Computed values

* cesium manganese bromide (P63/mmc, No. 194): revPBE+D3 (remark: D3 may have made this false) lattice constant a 7.696 Å, lattice constant c 6.423 Å [expt.: a = 7.618, c = 6.519 Å (powder X-ray diffraction)]
* ReO3-type scandium fluoride: r2SCAN+D3 static dielectric constant 7
* lithium metagermanate (Cmc21, No. 36): GGA-PBEsol (remark: without LO-TO splitting) highest zone-center phonon 785 cm-1
* orthorhombic zinc monoantimonide (Pbca, No. 61): GGA-PBE formation energy 0.0 eV/atom [expt.: formation enthalpy = -15.8 kJ/mol, or -0.0819 eV per atom (at 298 K, by drop solution calorimetry)]
* chromium(II) orthosilicate (Fddd, No. 70): RPBE formation energy -1.8 eV/atom
* InSb2Se4Br (C2/m): HSE06 formation energy -0.5 eV/atom
* orthorhombic palladium diselenide: r²SCAN (remark: the highest of several in any direction) LO phonon at Γ 250 cm⁻¹
* terbium vanadate (I41/amd, No. 141): AM05 volume 13 Å³/atom [expt.: volume = 13.44 Å³/atom (diffraction)]
* cubic perovskite strontium titanate: r2SCANh (remark: the highest polar mode's) TO phonon at Γ 542 cm⁻¹
* cubic yttrium oxide (Ia-3, No. 206), r2SCAN-optimized structure: r2SCANh computed least direct gap 5.50 eV [expt.: band gap = 5.6 eV (approximate value)]
* calcite-type iron borate: BEEF-vdW lattice constant a 4.679 Å, lattice constant c 14.731 Å [expt.: a = 4.626, c = 14.496 Å (calcite structure)]
* rock-salt MgS (Fm-3m): r²SCAN volume 18 Å³/atom [expt.: volume = 17.61 Å³/atom (diffraction)]
* rock-salt europium telluride: optB88-vdW TO phonon at Γ 115 cm⁻¹ [expt.: zone-centre TO phonon = 111.7 cm⁻¹ (2 K, IR measurements)]
* α-boron suboxide: vdW-DF3-opt2 bulk modulus 231 GPa [expt.: bulk modulus = 223 GPa (ceramic, 298 K, with <1% boron, extrapolated to zero porosity)]
* A15 V3Si (Pm-3n): HSE06+D3 formation energy -0.6 eV/atom [expt.: formation enthalpy = -36.9 kcal/mol, or -0.4 eV/atom (298 K)]
* strontium gallate (P21/c, No. 14): RPBE volume 15 Å³/atom [expt.: volume = 14.42 Å³/atom (diffraction)]
* aluminum chloride (C2/m, No. 12): GGA-PBEsol formation energy -1.6 eV/atom [expt.: formation enthalpy = -697 kJ/mol (298 K)]
* strontium thiogallate (Fddd, No. 70): rVV10 lattice constant a 12.379 Å, lattice constant b 20.745 Å, lattice constant c 20.955 Å [expt.: a = 12.222, b = 20.501, c = 20.843 Å (orthorhombic layered, single crystal, 293 K, Fddd setting, single-crystal XRD, on the paper's own axes)]
* Ba3Gd2P4S16 (Pbcn, No. 60): PBE0 (remark: in its own antiferromagnetic order) magnetic moment 0.0 μB/atom
* rhombohedral titanium trifluoride: rev-vdW-DF2 lattice constant a 5.551 Å, lattice constant c 13.598 Å [expt.: a = 5.44, c = 13.61 Å (VF3 type)]
* ScAg2 (I4/mmm, No. 139): vdW-DF-cx formation energy -0.3 eV/atom
* cubic BaSnO3 (Pm-3m): r2SCAN+D4 elastic constant C33 299 GPa, elastic constant C44 105 GPa, elastic constant C66 105 GPa
* perovskite neodymium gallate: PBE0 (remark: 4f levels left out) computed least direct gap 6.42 eV [expt.: smallest direct gap = 6.29 eV (generalized ellipsometry)]
* cubic zirconia: HSE06+D3 computed least direct gap 5.50 eV [expt.: ZrO2 (monoclinic, P21/c): smallest direct gap = 5.3 eV (electron energy loss spectroscopy)]